Simulation summary

Compound	Space group	Case	Method	Cell volume per atom [Å3/atom]	observed
Lu3NiAl3Ge2	P-62m	-	r²SCAN	18.1	-
Mo2 S4 V1	P-1	-	r²SCAN	16.6	Mo2 S4 V1 (C2/m): volume 16.03 Å³/atom (diffraction)
Ag2MgCl4	Cmmm	-	r²SCAN	23.6	-
Ba1 Ni4 Se6	C2/m	-	r²SCAN	22.4	-
P1 Ti1	P6_3/mmc	treated as non-magnetic	r²SCAN	15.5	-
Ta1 W2	Cmcm	-	PBE	16.7	-
Mg1 O2 Sr1	P4/nmm	-	HSE06	13.7	-
ScRu2Au3Zn4	R-3m	-	r²SCAN	15.3	-
Na3 O6 Sb1 Zn2	C2/m	-	r²SCAN	11.1	-
Ba1 N2 Ti1	P4/nmm	-	r²SCAN+rVV10	15.8	-
Cd3 O5 Si1	P4/nmm	-	r²SCAN	12.9	-
Fe2 Li11 N7	C2	-	r²SCAN	9.1	-
Os8 V1	I4/mmm	-	r²SCAN	14.0	-
Ag3 Cu1 S2	C2/m	-	r²SCANh	20.1	Ag3 Cu1 S2 (I41/amd): volume 18.41 Å³/atom (diffraction)
Na2ZnSn	P1	-	r²SCAN	26.9	-
Cr1 Mo2 O8 Tl1	P-3	-	r²SCAN	16.6	-
As1 F6 K1	R-3	-	r²SCAN	13.8	volume 14.17 Å³/atom (291 K, diffraction)
Ba6 Ge2 Pb1	P-62m	-	r²SCAN+rVV10	40.1	-
TcCl3	R-3m	-	r²SCAN+rVV10	25.0	volume 24.70 Å³/atom (140 K, diffraction)
Ta4ReNiC4	P4/nmm	-	r²SCAN	11.5	-
Ag3VO4	P-1	no spin	r²SCAN	14.2	Ag3VO4 (C2/c): volume 14.58 Å³/atom (100 K, diffraction)
Au1 Lu1 O2	P6_3/mmc	-	r²SCANh	15.6	-
F1 H2 In1 O2	Cc	-	r²SCAN+rVV10	9.8	-
LiV2B6	P6/mmm	-	PBE	8.3	-